Calculated properties

Q: What does GGA-PBEsol give for NiNb2Si2 [Immm]?
A: The atomic volume is 14.0 Å^3/atom.

Task: estimate the GGA-PBEsol result for VRbOCl4 [C2] (remark: doubtful).
Answer: m_e* 2.68 m₀

Q: What does PET-OMat-S (machine-learned potential) give for GaB2N2P [I-4m2] (at 3 gigapascals)?
A: The mean phonon thermal conductivity κ_ph at a temperature of 300 K is 40.45 W/mK, the κ_L (⊥ c, 300 K) is 46.22 W/mK and the lattice thermal conductivity (κ_xx + κ_yy + κ_zz)/3 at 300 K with one isotope per element is 42.43 W/mK.

Task: estimate the r²SCAN result for CdCa2NSb [P4/mmm] (constrained to the Ca2ZnNSb lattice).
Answer: average DOS within approximately ±0.2 eV of the Fermi level 0.045 states/eV per atom

Q: What does PET-MAD-S 1.6 (machine-learned potential) give for Tl3In5S4 [P3m1]?
A: The Hill-averaged shear modulus G_H is 13.69 GPa, the isotropic Young's modulus in the Voigt–Reuss–Hill (VRH) scheme is 35.26 GPa, the ω_max(Γ) of the simulation cell is 213.2 1/cm, the alloy formation enthalpy from the P-3m1 parent compounds In2S and Tl2S is -11.06 meV/atom, the Poisson's ratio (Voigt–Reuss–Hill average) is 0.288 and the longitudinal wave velocity of the polycrystalline aggregate is 2.626 km/s.

Q: What does HSE give for SnNiAuIn [P3m1] (biaxial ε_∥ = +1.5%, (11-20) plane) (remark: doubtful)?
A: The strain-induced change in total energy is 3.287 meV/atom.

Task: estimate the HSE result for In3MgBa [I-4m2].
Answer: formation energy per atom -0.44 eV/atom

Q: What does PBE0 give for In4BAs5 [I-4]?
A: The theoretical band gap is 1.43 eV.

Task: estimate the BEEF-vdW result for Mo3HfN4 [I4/mmm].
Answer: formation energy per atom -0.42 eV/atom

Q: What does r²SCAN give for TeSO6 [R-3]?
A: The m_e* is 0.56 m₀.

Task: estimate the LDA result for Ti8Al2BiSb [P-1].
Answer: average DOS within approximately ±0.4 eV of the Fermi level 0.946 states/eV per atom

Q: What does r²SCAN give for Zn2GaNO2 [Cmc21] (remark: without LO-TO splitting)?
A: The ω_max(Γ) is 721 1/cm.

Task: estimate the LDA result for beta-Cu3Ti (uniaxially strained by -1% along [100]).
Answer: average DOS within approximately ±0.2 eV of the Fermi level 0.664 states/eV per atom

Task: estimate the HSEsol result for Zn2Co3Hf [P4/mmm] (remark: doubtful: the cell isn't fully relaxed).
Answer: atomic volume 14.1 Å^3/atom

Q: What does r2SCAN+D3(BJ) give for 3R-NbS2 [R3m] ([11-20]–[0001] shear strain: +3%) (remark: without LO-TO splitting)?
A: The ω_max(Γ) is 392 1/cm.
Experimentally, unstrained NbS2 (3-layer polytype, R3m) has a highest zone-centre phonon of 450 cm⁻¹ (Raman spectroscopy).

Q: What does r²SCAN give for TaW2MoCo2 [Fmm2]?
A: The electron-phonon coupling constant λ is 0.606 and the conduction-electron mean free path at 300 K is 2.244 nm.

Q: What does HSE give for Co4ZrTaSi4 [Cmmm]?
A: The bulk elastic modulus is 224 GPa.

Task: estimate the MVS result for SnCaO3 [C2/m].
Answer: theoretical lowest direct bandgap 3.385 eV

Q: What does WC give for Zn6SeTe5 [P-4m2]?
A: The formation energy per atom is -0.33 eV/atom.

Task: estimate the GGA-PBEsol result for B20 CoSi [P213].
Answer: bulk elastic modulus 242 GPa
In experiments on it, the bulk modulus is 207 GPa.

Q: What does GGA-PBEsol give for Ga3MoSc2 [R-3m]?
A: The bulk elastic modulus is 117 GPa.

Task: estimate the PET-OMat-S (machine-learned potential) result for Al2BeTe4 [I-4].
Answer: lowest zone-center optical phonon frequency (negative if imaginary) 70.54 1/cm, mean phonon thermal conductivity κ_ph at a temperature of 300 K 7.968 W/mK, κ_L (⊥ c, 300 K) 8.100 W/mK, κ_L,c(300 K) 7.702 W/mK and lattice thermal conductivity (κ_xx + κ_yy + κ_zz)/3 at 300 K with one isotope per element 8.563 W/mK

Q: What does r²SCAN give for Cs2LiAlCl6 [Fm-3m] (at 0.5 GPa)?
A: The theoretical lowest direct bandgap is 4.721 eV.

Task: estimate the HSE result for Al4In2P3As3 [P3m1] (biaxial ε_∥ = -2%, (0001) plane).
Answer: atomic volume 22.7 Å^3/atom

Task: estimate the HISS+SOC result for PbRb2Cl6 [P-3m1] (constrained to the Cs2PbCl6 lattice).
Answer: theoretical lowest direct bandgap 3.420 eV

Q: What does AM05 give for Ga2YSi2 [P-3m1]?
A: The average DOS within approximately ±0.2 eV of the Fermi level is 0.285 states/eV per atom.

Task: estimate the GGA-PBEsol result for chalcopyrite InAgSe2.
Answer: a-axis length 6.061 Å, lattice parameter c 11.88 Å, mass per unit volume 5.791 g cm⁻³, mean nearest-neighbour distance 2.607 Å and shortest Ag nearest-neighbor distance 2.606 Å
Experimentally, InAgSe2 (I-42d) has a = 6.09 Å (chalcopyrite, 300 K) and a density of 5.81 g/cm³ (chalcopyrite, X-ray).

Q: What does GGA-PBEsol give for Al2InP2As [I-4m2] (uniaxially strained by -1.2% along [110])?
A: The atomic volume is 22.7 Å^3/atom.

Q: What does PET-OMAD-S (machine-learned potential) give for Al4PAs3 [I-42m] (remark: without LO-TO splitting)?
A: The ω_max(Γ) is 401 1/cm.

Task: estimate the rVV10 result for NbWSSe3 [P3m1] (+1.6% biaxial strain in the (0001) plane).
Answer: atomic volume 22.0 Å^3/atom

Task: estimate the GGA-PBEsol result for Hf2Lu2O7 [C2/m].
Answer: transverse acoustic velocity v_T in polycrystalline form 1.833 km/s and Θ_D (elastic) 247.7 K

Task: estimate the LAK result for MgNa2I4 [I4/mmm].
Answer: formation energy per atom -1.30 eV/atom